formula	symmetry	system	experiment	method	remark	result
K₅CsS₆	Amm2, #38	-	-	PBEsol	doubtful	harmonic mean of the directional hole effective masses 2.710 mₑ
Ga2S3	R-3c	-	Ga2S3 (α): optical gap 3.42 eV (77 K)	LDA	doubtful: the gap is so narrow that the bands may be crossed or inverted	calculated bandgap 0.04 eV
MnFeP₂Se₆	-	sheet	-	HSE06	-	magnetic moment per atom 0.50 μB per atom
ThPtSn	F-43m	-	-	AM05	-	electron effective mass 0.31 mₑ
CuCdSe₂	R3m, #160	-	-	r2SCAN	-	near-Fermi-level density of states (DOS, window half-width ≈ 0.2 eV) 0.567 states/eV per atom; mean Fermi speed 4.041 10⁵ m/s
InScZnO₄	R3m, #160	+1.6% biaxial strain in the (11-20) plane, other dimensions held	-	PBE	-	calculated bandgap 1.68 eV
Ta2Mo2O11	R-3m	-	-	PBE+D3(BJ)	-	V/N 15.7 Å^3/atom
HfZr₂SnO₈	P4̄m2, #115	-	-	PBE	-	formation energy -2.96 eV atom⁻¹
ordered Mg₀.₅Zn₀.₅O	R3m, #160	+1.6% biaxial strain in the (0001) plane	-	PBEsol	-	V/N 12.1 Å^3/atom
Hg₃Zn₃SSe₅	P3m1, #156	-	-	RPBE	-	V/N 27.2 Å^3/atom
RuCo	P3m1, #156	-	-	PBEsol	-	near-Fermi-level density of states (DOS, window half-width ≈ 0.2 eV) 1.086 states/eV per atom; spin polarisation of the electronic states near the Fermi level -1.00 %; maximum site-projected spin moment 1.433 Bohr magnetons
Hf₂Ti₂AlN₅	Imm2, #44	-	-	MACE-MPA-0 (machine-learned potential)	-	shear modulus (VRH average) 138.2 GPa; Hill Young's modulus EH 351.9 GPa; isotropic Poisson ratio (VRH) 0.273; polycrystalline longitudinal sound velocity 7.102 km/s; aggregate shear-wave velocity VS 3.966 km/s; Debye temperature derived from elastic moduli 602.4 K
ordered HgSe₀.₅Te₀.₅	P3m1, #156	+2.4% uniaxial strain along [11-20]	-	Stillinger-Weber (force field)	-	V/N 31.1 Å^3/atom
ordered Ba₀.₅Sr₀.₅TiO₃	Fm3̄m, #225	-	-	PBE	-	electron effective mass 0.60 mₑ
Cs₂LiYCl₆ (caesium lithium yttrium chloride)	P4/mmm, #123	P4/mmm order with 33% unlike pairs	-	HSE06	doubtful: it includes the strain energy of another functional's geometry	relative energy vs. Fm3̄m ordering 70.14 meV/atom
Ca₄Ni₆O₁₃	Fmm2, #42	-	-	r2SCAN	-	magnetic moment per atom 0.00 μB per atom
Mo₃ReS₈	Pmm2, #25	-1.5% uniaxial strain along [100]	-	PBE+D3(BJ)	-	near-Fermi-level density of states (DOS, window half-width ≈ 0.4 eV) 0.229 states/eV per atom; E(ε) − E(0) 2.435 meV/atom; stress along the uniaxial loading direction (positive for tension) -2.961 GPa
GeO (germanous oxide)	P4/nmm, #129	-	-	rev-vdW-DF2	without LO-TO splitting	highest-frequency Γ mode without LO–TO splitting 471 cm^-1
PbZrO₃ (lead(II) zirconate)	Pnma, #62	+2% uniaxial strain along [010]	-	PBEsol	doubtful	harmonic mean of the directional hole effective masses 0.834 mₑ
GeSi₂O₆	C2, #5	-0.5% biaxial strain in the (001) plane	-	rigid-ion Morse (force field)	-	V/N 13.6 Å^3/atom
Sr₂La₂Cr₄O₁₁	Cmmm, #65	-	-	PBE+U	-	magnetic moment per atom 0.00 μB per atom
rutile-type iridium(IV) oxide	-	-3% uniaxial strain along [001]	unstrained IrO2 (P42/mnm): volume 10.68 Å³/atom (diffraction)	PET-OMat-S (machine-learned potential)	-	V/N 10.9 Å^3/atom
LaHg₂	P6/mmm, #191	-3% biaxial strain in the (0001) plane, other dimensions held	-	r2SCAN	-	near-Fermi-level density of states (DOS, window half-width ≈ 0.2 eV) 0.737 states/eV per atom; mean Fermi speed 4.728 10⁵ m/s; E(ε) − E(0) 29.33 meV/atom; average of the two in-plane principal stresses (tension taken as positive) -6.511 GPa
Cu₂MnGaSe₄	I4̄, #82	-0.5% uniaxial strain along [001]	-	PBEsol	-	magnetic moment per atom 0.50 μB per atom